1. Cd4SeSPo2 [I-4]: HSE06 hybrid DFT E_form -0.6 eV per atom
2. Rb2LuGaBr6 [#148]: HSE06 hybrid DFT E_form -1.8 eV per atom
3. CoCd3O4 [Pmmm]: r2SCAN meta-GGA E_form -1.1 eV per atom
4. Cu2CaSnSSe3 [Cm]: MACE-MPA-0 (machine-learned potential) E_form -0.7 eV per atom
5. In3Al2As4Sb [#160]: DFT (PBEsol) E_form -0.2 eV per atom
6. Sr2Ir3Ag [#166]: SG4 E_form -0.1 eV per atom
7. Al2Si2S3O3 [#1]: optB88-vdW (remark: doubtful: it includes the strain energy of another functional's geometry) E_form -1.9 eV per atom
8. InAlO2 [#8]: r2SCAN+rVV10 E_form -2.2 eV per atom
9. Cd3ZnS4 [#160]: r2SCAN+D4 (remark: doubtful: it includes the strain energy of another functional's geometry) E_form -0.9 eV per atom
10. HfZrV2Ge2 [#107]: r2SCAN meta-GGA E_form -0.7 eV per atom
11. H4PbNCl3 [#146]: DFT (PBEsol) E_form -0.9 eV per atom
12. Ta2GeC [#194]: DFT (PBEsol) E_form -0.6 eV per atom
13. InAuSn [#216]: DFT (PBEsol) E_form -0.2 eV per atom
14. Ti2RuAl3 [#156]: rSCAN E_form -0.2 eV per atom
15. AlRh [#141]: DFT (PBEsol) E_form -0.7 eV per atom [measured: AlRh (Pm-3m): formation enthalpy = -212.7 kJ/mol (powder, direct synthesis calorimetry)]
16. Ga2Al2As3Sb [#5]: DFT (PBEsol) E_form -0.3 eV per atom
17. Y2RhNi [#123]: DFT (PBEsol) E_form -0.6 eV per atom
18. PbB2S4 [#97]: DFT-LDA E_form -0.6 eV per atom
19. BaSrSTe [#160]: r2SCAN meta-GGA E_form -2.2 eV per atom
20. CsCuC2 [#123]: rev-vdW-DF2 E_form 0.2 eV per atom
21. Pb3GeSi10 [#160]: DFT (PBEsol) E_form 0.3 eV per atom
22. Ti2VSi2Ge [Cmmm]: AM05 (remark: doubtful: it includes the strain energy of another functional's geometry) E_form -0.5 eV per atom
23. Ca2ZnPAs [#36]: MACE-MPA-0 (machine-learned potential) E_form -1.0 eV per atom
24. Sc2AlIn [#225]: RPA@r2SCAN E_form -0.4 eV per atom
25. SrLiSi [#194]: r2SCAN meta-GGA E_form -0.3 eV per atom
26. LaNi2Ge [#166]: vdW-DF2 E_form -0.5 eV per atom
27. Ca3InO [#221]: rMS-RPBEl E_form -1.3 eV per atom
28. NbWTe4 [#10]: DFT-LDA (remark: doubtful: it includes the strain energy of another functional's geometry) E_form -0.1 eV per atom
29. AgCu [#166]: DFT (PBEsol) E_form 0.1 eV per atom
30. SrBiO3 [#148]: PBEsol+D3(BJ) E_form -2.0 eV per atom
31. NiAs-type SnCu [#194]: optB88-vdW E_form 0.0 eV per atom
32. Zn2Hg2SSeTe2 [Fmm2]: MS2 (remark: doubtful: it includes the strain energy of another functional's geometry) E_form -0.3 eV per atom